First-principles data

r2SCAN+rVV10 run on Tl3Tb2DyTe6 (space group C2/m, monoclinic) finished: volume = 34.1 Å³/atom
r²SCAN run on Ti5GaGe3 (space group P63/mcm, hexagonal) finished: volume = 15.6 Å³/atom
r²SCAN run on BaHfAu2Ga2 (space group P-6m2) finished: volume = 22.8 Å³/atom
r²SCAN run on La2PtSn3 (space group Cm, monoclinic) finished: volume = 26.6 Å³/atom
r²SCAN run on NaMg2InF8 (space group Cmmm, orthorhombic) finished: volume = 12.4 Å³/atom
r2SCAN+rVV10 run on Ba6Ag2Ga (space group Fmmm) finished: volume = 42.8 Å³/atom
r²SCAN run on Y2Sc2Ga2O (space group I4/mmm, tetragonal) finished: volume = 20.3 Å³/atom
r²SCAN run on SrRh2InSi (space group P4/nmm) finished: volume = 19.4 Å³/atom
r2SCAN+rVV10 run on Y6Te3Se2 (space group R-3m, rhombohedral) finished: volume = 27.8 Å³/atom
r2SCAN+U run on NaCaCeBr6 (space group P-31c, trigonal) finished: volume = 34.4 Å³/atom
r²SCAN run on MgIr2 (space group C2/m) finished: volume = 14.8 Å³/atom [expt.: MgIr2 (P63/mmc): volume = 16.17 Å³/atom (diffraction)]
r²SCAN run on Fe4Au (space group I4/m) finished: volume = 13.1 Å³/atom
r2SCAN+rVV10 run on CsRbSn2As2 (space group P3m1, trigonal) finished: volume = 34.1 Å³/atom
r²SCAN run on TbRhGe (space group Pnma) finished: volume = 18.8 Å³/atom [expt.: volume = 18.94 Å³/atom (diffraction)]
r²SCAN run on Sc6Co2Sb (space group Immm, orthorhombic) finished: volume = 20.2 Å³/atom
r²SCAN run on FeIrAs4 (space group P2/m, monoclinic) finished: volume = 16.4 Å³/atom